compound  symmetry  case  functional  remark  result  experiment
HfZrV$_6$Ge$_4$  Amm2  -2.4% biaxial strain in the (001) plane  HSE06  -  energy relative to the unstrained cell 18.60 meV/atom; mean in-plane stress, positive in tension -8.324 GPa  -
In$_2$Ga$_5$Bi$_7$  R3m  -  LDA  doubtful: it includes the strain energy of another functional's geometry  energy of formation 0.07 eV per atom  -
BaSrAl$_2$F$_{10}$  Imm2  -  PBEsol  doubtful: it relaxed to a cell whose proportions differ from the given one's by over 8%  energy of formation -3.55 eV per atom  -
Ga$_4$AlAs$_3$Sb$_2$  Imm2  -  r2SCAN  -  mean electron mass 0.05 electron masses  -
Zr$_2$C  P$\bar{3}$m1  -  LDA  -  volume 16.4 Å³ per atom  -
BaSrGa$_2$Cl$_{10}$  Imm2  -  PBEsol  -  mean electron mass 0.59 electron masses  -
FeNi$_7$  P$\bar{6}$m2  -  HSE06  -  density of states within about 0.2 eV of the Fermi level 0.292 states/eV per atom; spin polarisation near the Fermi level -36.75 %; largest spin moment on one atom 3.486 μB  -
B2 TaRu  Pm-3m  at 3 GPa  r2SCAN  -  density of states within about 0.2 eV of the Fermi level 1.494 states/eV per atom; mean Fermi velocity 3.531 10⁵ m/s  -
ZrNi$_2$Si$_2$  I4/mmm  -  HSE06  -  volume 13.5 Å³ per atom  volume 13.61 Å³/atom (diffraction)
HP1-SiS$_2$  -  +2.4% shear strain between [010] and [100]  TASK  -  mean electron mass 0.75 electron masses  -
CrPt$_3$As$_2$  Ibam  -  PBEsol  not the ground state; without LO-TO splitting  top optical phonon 320 cm⁻¹  -
B2 NiMn  -  +0.5% biaxial strain in the (001) plane  HSE06  -  density of states within about 0.2 eV of the Fermi level 0.124 states/eV per atom; spin polarisation near the Fermi level 99.99 %; largest spin moment on one atom 3.990 μB  -
Li2SrGeSe4  I-42m  -  r2SCAN  -  volume 24.3 Å³ per atom  -
Ta$_2$VFe$_3$  R$\bar{3}$m  -  PBEsol  -  volume 12.9 Å³ per atom  -
In$_4$GaP$_5$  I$\bar{4}$  -  LDA  -  hole mass (harmonic mean over directions) 0.127 m_e; shear modulus (Hill average) 37.65 GPa; Young's modulus (Hill average) 96.69 GPa; elastic constant C11 116.5 GPa; elastic constant C12 49.32 GPa  -
Ti2ZrSe5Te  P3m1  -3% biaxial strain in the (0001) plane  r2SCAN  -  density of states within about 0.2 eV of the Fermi level 0.252 states/eV per atom  -
TiMo$_4$  C2/m  +3% biaxial strain in the (010) plane  TM  -  density of states within about 0.2 eV of the Fermi level 0.642 states/eV per atom  -
Nb$_3$TaVN$_5$  Cm  +1% biaxial strain in the (001) plane  PBEsol  -  energy relative to the unstrained cell 4.253 meV/atom; mean in-plane stress, positive in tension 6.859 GPa  -
Pt$_5$PbP  P4/mmm  -2.4% biaxial strain in the (110) plane  PET-OMat-S (machine-learned potential)  -  volume 16.4 Å³ per atom  -
SiC  P3m1  +1.5% shear strain between [11-20] and [0001]  LDA  -  hole mass (harmonic mean over directions) 0.641 m_e; energy relative to the unstrained cell 1.187 meV/atom; shear stress 2.480 GPa  unstrained SiC (α, P63mc): hole mass 1 m_e (weighted average)
La$_4$In$_2$O  I4/mmm  -  MACE-MPA-0 (machine-learned potential)  -  elastic constant C44 13.48 GPa; Poisson's ratio (Hill average) 0.322; longitudinal speed of sound in a polycrystal 3.511 km/s; transverse speed of sound in a polycrystal 1.800 km/s; elastic Debye temperature 194.3 K  -
MgHg3S4  C2/m  on the lattice of MgHg3Se4  HSE06  -  mean distance to the nearest neighbour 2.457 Å; mean distance from the S site to its first shell of neighbours 2.928 Å  -
Ba3SrRh2O9  P-3m1  at 1.5 GPa  r2SCAN  -  net moment 0.27 μB per atom  -
Be3CdHg3S7  R3m  -0.5% uniaxial strain along [0001]  PBEsol  -  volume 20.1 Å³ per atom  -
monoclinic K₂Cd₂STeSe  Cm  +1.5% (001) biaxial strain  r2SCAN  -  energy relative to the unstrained cell 1.215 meV/atom; mean in-plane stress, positive in tension 0.491 GPa  -
Ga$_3$B$_4$N$_4$P$_3$  R3m  at 4.5 GPa  LDA  -  density of states within about 0.4 eV of the Fermi level 0.099 states/eV per atom  -
Li$_2$BrI  P4/mmm  -  PET-OMat-S (machine-learned potential)  -  shear modulus (Hill average) 13.93 GPa; Young's modulus (Hill average) 34.33 GPa; elastic constant C11 42.09 GPa; elastic constant C12 7.51 GPa; elastic constant C13 13.99 GPa; elastic constant C33 37.26 GPa  -
MoMn3  Cmcm  -  LDA  -  density of states within about 0.2 eV of the Fermi level 1.301 states/eV per atom; spin polarisation near the Fermi level 59.59 %; largest spin moment on one atom 2.164 μB  -
C$_6$H$_2$B$_2$Cl$_2$S$_4$  P$\bar{1}$  -  r2SCAN+D3(BJ)  -  hole mass (harmonic mean over directions) 1.163 m_e  -
MnSn$_2$  P4/mmm  -  LDA  not the ground state  theoretical band gap 0.00 eV  -
Ti5WZn2  I4/mmm  -  PET-OMAD-S (machine-learned potential)  -  volume 15.5 Å³ per atom  -
VTi$_2$Si$_3$C$_6$  P3m1  -  MACE-MPA-0 (machine-learned potential)  -  volume 11.6 Å³ per atom  -